Simulation summary

| Formula | Symmetry | Case | Theory | Calculated largest energy gap near the Fermi level [eV] | Calculated energy of the lowest unoccupied state relative to the highest occupied state [eV] | Total magnetic moment per cell [Bohr magnetons] | Largest local magnetic moment (spin contribution) [Bohr magnetons] | experiment |
|---|---|---|---|---|---|---|---|---|
| zero-dimensional perovskite Cs4PbBr6 | R-3c | Cu substituting for Pb, 1 in 4 | HSE06 | 2.671 | 2.130 | 1 | 0.575 | undoped Cs4PbBr6 (R-3c): optical gap = 3.94 eV (single crystal, 295 K, optical absorption) |